DFT results

DFT (LDA) run on Po1 Se4 Te1 (P2/m) finished: atomic volume = 26.9 Å^3/atom
SOGGA run on ordered K0.5Na0.5ZnAs (P-3m1) finished: frequency of the lowest Γ-point optical mode (negative values denote imaginary frequencies) = 48.45 1/cm
DFT-HSE06 run on ordered Ga0.2In0.8As0.6P0.4 (R3m), at 2 GPa finished: calculated bandgap = 0.67 eV
r2SCAN+rVV10 run on Ge1 Ni2 Pd1 Pt1 Si1 (P4mm), -0.8% uniaxial strain along [110] finished: average DOS within approximately ±0.2 eV of the Fermi level = 0.164 states/eV per atom, strain energy = 0.637 meV/atom, uniaxial stress σ (positive in tension) = -1.998 GPa
DFT-PBEsol run on TaPt2 (Cmcm), -0.75% uniaxial strain along [100] finished: atomic volume = 15.9 Å^3/atom [measured: unstrained TaPt2 (Cmcm): volume 15.90 Å³/atom (diffraction)]
HSE12s run on C1 Sn1 Sr1 (P4/nmm) finished: atomic volume = 23.2 Å^3/atom
LDA (VWN) run on In2 Ni1 (I4/mcm) (remark: doubtful) finished: average DOS within approximately ±0.2 eV of the Fermi level = 0.435 states/eV per atom
PET-OMAD-S (machine-learned potential) run on bcc molybdenum finished: atomic volume = 15.3 Å^3/atom [measured: volume 15.58 Å³/atom (diffraction)]
DFT-r2SCAN run on In3 Mg1 O1 (Pm-3m) finished: average DOS within approximately ±0.4 eV of the Fermi level = 0.454 states/eV per atom, highest Γ-point phonon frequency of the simulation cell = 235.3 1/cm
MEAM (force field) run on Fe5 Mn3 (R32) finished: bulk elastic modulus = 150 GPa
DFT-HSE06 run on Hf2 In1 Mo1 (P4/mmm) finished: C13 = 93.92 GPa, C33 = 170.0 GPa, C44 = 61.36 GPa, Hill-averaged Poisson ratio = 0.299, longitudinal wave velocity of the polycrystalline aggregate = 4.254 km/s, isotropic aggregate V_S = 2.277 km/s
DFT-HSE06 run on MoRuHg (I4mm) (remark: without LO-TO splitting) finished: ω_max(Γ) = 250 1/cm